Computed values

Crystal & Symmetry & System & Functional & Remark & Conduction-band effective mass [m_e] & lab value \\
\hline
ScInGa2O6 & R3 & +0.75% biaxial strain in the (0001) plane & r2SCAN & - & 0.30 & - \\
rhombohedral perovskite KNbO3 & - & +2% (0001) biaxial strain & SCAN & - & 1.07 & - \\
trigonal Y2O2S & - & - & PBE & - & 0.68 & - \\
AuSbV2O7 & C2, No. 5 & ε_biax = +3% in the (001) plane, all other strains zero & PBEsol & doubtful & 2.04 & - \\
Mg5ZnO6 & P2/m, No. 10 & - & MS2 & - & 0.32 & - \\
Li2TaNbO6 & P4/m, No. 83 & - & PBEsol & - & 0.44 & - \\
gamma-InSe & R3m & - & PBE+D3(BJ) & - & 0.06 & electron mass 0.081 m_e (layered, along c, cyclotron resonance) \\
W3MoO12 & P4, No. 75 & - & PBEsol & doubtful & 0.24 & - \\
Zr2S3Se & - & freestanding sheet, biaxially strained in plane by +0.8% & LDA+SOC & doubtful & 2.54 & - \\
HfZr3O8 & P-4m2, No. 115 & -0.8% (001) biaxial strain & r2SCAN & - & 0.92 & - \\
Sr2YTaF12 & C222, No. 21 & - & PBEsol & doubtful & 8.24 & - \\
Al6P5As & P3m1, No. 156 & under 1 GPa & PBEsol & - & 0.32 & - \\
GaAl2B3N6 & P3m1, No. 156 & sheared by +4.5% between the [11-20] and [1-100] axes & mBJ & - & 0.68 & - \\
ScGaN2 & P3m1 & - & PBE & - & 0.21 & - \\
ScIn3O6 & R3, No. 146 & uniaxial strain ∥ [11-20]: +1% & LDA & - & 0.28 & - \\
ZrGeSi2O8 & C2/m, No. 12 & - & PBE & - & 0.90 & - \\
CaGaAlTe4 & I222, No. 23 & - & PBE & - & 0.23 & - \\
WMoO4 & Cm, No. 8 & under 1 GPa & LDA & doubtful & 0.64 & - \\
Mg5ZnSe6 & P4/mmm & - & r2SCAN & - & 0.37 & - \\
NaLiY2Se4 & Cm, No. 8 & - & mBJ & - & 0.54 & - \\
In4SeS3 & Pm, No. 6 & - & PBE & - & 0.23 & - \\
Zn4S2SeTe & P3m1, No. 156 & - & PBE & - & 0.11 & - \\
Ga2Al2PAs3 & P-4m2, No. 115 & -1% (001) biaxial strain & optB88-vdW & doubtful & 0.12 & - \\
InGaAl4N6 & P3m1, No. 156 & +0.75% (0001) biaxial strain & PBEsol & - & 0.28 & - \\